DFT results

Al4 As8 Ga1 In3 [Pm], neutral In on the Al site (site 2 of 4), 32-atom host supercell / DD-r2SCANH / calculated widest gap near the Fermi level: 1.676 eV / calculated gap between filled and empty levels: 1.676 eV
Cd5 Hg1 Se1 Te5 [P3m1], neutral missing Cd atom (site 4 of 5), 36-atom host supercell / DFT-HSE06 / calculated widest gap near the Fermi level: 0.654 eV / calculated gap between filled and empty levels: 0.000 eV
CaY2SnO6 [R3], In substituting for Ca, 1 in 4 / DFT-HSE06 / calculated widest gap near the Fermi level: 4.308 eV / calculated gap between filled and empty levels: 0.000 eV
Al4 As5 Ga2 Sb1 [Cm], Ge dopant on an As site (site 2 of 5), 1/15 substitution / DFT (LDA) / calculated widest gap near the Fermi level: 0.541 eV / calculated gap between filled and empty levels: 0.000 eV
Cs3 F7 Ge1 [P4/mbm], neutral missing Cs atom (10-fold site), 44-atom host supercell / DD-RSH-CAM / calculated widest gap near the Fermi level: 6.941 eV / calculated gap between filled and empty levels: 2.446 eV / net spin moment of the cell: 1 μB / largest spin moment on one atom: 0.474 μB
Cu2 S3 Si1 [Cmc2₁], Zn dopant on a Cu site, 1/12 substitution / CAM-B3LYP (remark: doubtful) / calculated widest gap near the Fermi level: 3.597 eV; vs measured: undoped Cu2 S3 Si1 (Cc): band gap = 2.56 eV (powder)
beta-MgMoO₄, Zn dopant on a Mg site (site 2 of 2), 1/4 substitution / DFT-HSE06 / calculated widest gap near the Fermi level: 5.058 eV / calculated gap between filled and empty levels: 5.058 eV; vs measured: undoped MgMoO4 (C2/m): band gap = 4.97 eV (single crystal, optical absorption edge)
Ag1 Bi1 Cl6 Li2 [R3] / DFT (LDA) / calculated widest gap near the Fermi level: 2.844 eV / calculated gap between filled and empty levels: 2.844 eV
Ga2SeS [R-3m], As substituting for S, 1 in 8 / r2SCAN+D3(BJ) / calculated widest gap near the Fermi level: 1.191 eV / calculated gap between filled and empty levels: 0.000 eV
Sr3SeF3 [R-3] / GW (G₀W₀@PBEsol) / calculated widest gap near the Fermi level: 2.155 eV / calculated gap between filled and empty levels: 1.777 eV
B1 ScN / r2SCANh / calculated widest gap near the Fermi level: 0.909 eV / calculated gap between filled and empty levels: 0.909 eV; vs measured: band gap = 0.9 eV
Hg1 Se1 Te7 Zn7 [Pm], Bi dopant on a Te site (site 3 of 7), 1/14 substitution / M08-HX (remark: doubtful) / calculated widest gap near the Fermi level: 1.526 eV / net spin moment of the cell: 0.000 μB / largest spin moment on one atom: 0.000 μB
InGa2Al3Sb6 [Pm] / DFT-r2SCAN / calculated widest gap near the Fermi level: 0.997 eV / calculated gap between filled and empty levels: 0.997 eV
Hg2ZnSeTe2 [P3m1], neutral Hg vacancy (next to 1 Se and 3 Te), 24-atom cell / TASK / calculated widest gap near the Fermi level: 0.641 eV / calculated gap between filled and empty levels: 0.000 eV
Al2 Ge1 O9 Ti2 [C2/m] / DFT-HSE06 / calculated widest gap near the Fermi level: 3.921 eV / calculated gap between filled and empty levels: 3.921 eV
Al3 As3 In5 P5 [P3m1], Se dopant on an As site (site 1 of 3), 1/9 substitution / DFT-HSE06 / calculated widest gap near the Fermi level: 1.046 eV / calculated gap between filled and empty levels: 0.000 eV